Computed values

crystal  symmetry  case  functional  T_N (fit to magnetic configurations) [K]  lab value
infinite-layer FeSrO2  -  -  r2SCAN+U fit to orders, Monte Carlo  347  Néel temperature 473 K (by neutron diffraction and Mössbauer spectroscopy, on a powder)
CoIBr  I212121  transition: Néel  r2SCAN+U fit to orders, Monte Carlo  65  -
VF4  P21/c  -  r2SCAN+U+rVV10 fit to orders, Monte Carlo  10  -
cubic FeCsO2  -  -  r2SCAN+U fit to orders, Monte Carlo  943  -
Mn2F5  P4/n  -  r2SCAN+U fit to orders, Monte Carlo  97  Mn2F5 (phase not stated): Néel temperature 54 K (magnetic measurements)
TcMnO3  Pnma  -  r2SCAN+U fit to orders, Monte Carlo  321  -
KFeF4  Cmcm  -  r2SCAN+U fit to orders, Monte Carlo  153  Néel temperature 137 K
rutile FeF2  P42/mnm  transition: Néel  r2SCAN+U fit to orders, Monte Carlo  58  Néel temperature 78.3 K (heat capacity)
Ni2La2Sr2O7  C2/m  transition: Néel  r2SCAN+U fit to orders, Monte Carlo  129  -
NASICON-type Na3Fe2P3O12  C2/c  transition: Néel  r2SCAN+U fit to orders, Monte Carlo  55  -
CoNiKF6  P2/m  -  r2SCAN+U fit to orders, Monte Carlo  353  -
cubic MnKCl3  -  -  r2SCAN+U+rVV10 fit to orders, Monte Carlo  121  MnKCl3 (Pnma): Néel temperature 100 K (roughly)
NiCoF5  C2  -  r2SCAN+U fit to orders, Monte Carlo  149  -
TcFeF7  P-1  transition: Néel  r2SCAN+U fit to orders, Monte Carlo  210  -
orthorhombic perovskite CrLaO3  -  transition: Néel  r2SCAN+U fit to orders, Monte Carlo  171  Néel temperature 282 K
TcVCl6  P-1  transition: Néel  r2SCAN+U+rVV10 fit to orders, Monte Carlo  97  -